DFT results

Compound & Space group & System & experiment & Functional & Remark & Result \\
\hline
PbHfCSn & R3m & at 1 GPa & - & DFT-PBE & - & D(E) averaged from about 0.2 eV below to about 0.2 eV above E$_F$ 0.597 states/eV per atom; ⟨v$_F$⟩ 5.387 10⁵ m/s \\
gamma′-tetrairon nitride & #221 & - & saturation moment per atom = 1.8 μB & WC & - & magnetization M 1.8 Bohr magnetons per atom \\
rhombohedral Zn$_2$MgO$_3$ & #146 & - & - & DFT-PBE & - & directionally averaged hole effective mass (harmonic mean) 0.732 mₑ \\
Pb2ZrTiO6 & Amm2 & - & - & vdW-DF-C09 & doubtful: it includes the strain energy of another functional's geometry & enthalpy of formation -2.7 eV per atom \\
Mg2Zn5O7 & R3m & +1% biaxial strain in the (10-10) plane & - & rigid-ion Morse (force field) & - & mean atomic volume 12 Å³/atom \\
monoclinic titanium orthosilicate & #3 & - & - & DFT-r2SCAN & - & calculated E$_{gap}$ 4.5 eV \\
CdCoO3 & P4/mmm & - & - & DFT-PBEsol & - & lattice constant a 3.604 Å; c 3.941 Å; ρ$_{calc}$ 7.114 g cm⁻³; average nearest-neighbor distance 1.985 Å; shortest Co–X distance (X in the first shell) 1.802 Å; distance from Co to its farthest first-shell neighbor 1.971 Å \\
rutile germania & #136 & - & highest zone-centre phonon = 870 cm⁻¹ (rutile, single crystal, nonpolarized backscattering Raman) & rigid-ion Morse (force field) & without LO-TO splitting & highest phonon wavenumber at q = 0 (without LO–TO splitting) 974 cm^-1 \\
tetragonal potassium tetrabromoplatinate & #123 & +2.4% biaxial (001) strain at constant perpendicular cell length & unstrained K2PtBr4 (P4/mmm): highest zone-centre phonon = 232 cm⁻¹ (vibrational spectroscopy) & PET-OMat-S (machine-learned potential) & without LO-TO splitting & highest phonon wavenumber at q = 0 (without LO–TO splitting) 218 cm^-1 \\
TaAsO & C2/m & - & - & DFT-PBEsol & - & enthalpy of formation -1.2 eV per atom \\
rocksalt gallium(III) nitride & - & - & GaN (P63mc): transverse speed of sound = 4.44 km/s (from the single-crystal elastic constants), Debye temperature = 653 K (single crystal, from elastic constants, average of measured single-crystal elastic constants); GaN (wurtzite, P63mc): Poisson's ratio = 0.23, longitudinal speed of sound = 8 km/s & DFT-PBE & - & ν$_{VRH}$ 0.226; longitudinal sound speed in the polycrystalline material 7.432 km/s; polycrystalline shear wave velocity 4.423 km/s; Debye temperature from elastic wave velocities 682.2 K \\
monoclinic Sn$_5$MgO$_6$ & #8 & +1.6% strain applied along the [010] axis & - & DFT-PBE & - & directionally averaged hole effective mass (harmonic mean) 1.122 mₑ; E(ε) − E(0) 2.054 meV/atom; uniaxial stress (tension positive) 2.371 GPa \\
Cd3ZnSe4 & P3m1 & +3% shear strain between [11-20] and [1-100] & - & HSE06@PBE & - & calculated smallest direct gap 1.298 eV \\
trigonal Se & P3221 & -1% uniaxial strain along [0001] & unstrained Se (P3221): smallest direct gap = 1.95 eV (at an unstated temperature) & optB88-vdW & - & calculated smallest direct gap 0.747 eV \\
zinc-blende GaAs & F-43m & - & volume = 22.59 Å³/atom (diffraction) & DFT-r2SCAN & - & mean atomic volume 23 Å³/atom \\
CdO & P42/mnm & - & CdO (Fm-3m): volume = 12.94 Å³/atom (diffraction) & DFT-r2SCAN & - & mean atomic volume 17 Å³/atom \\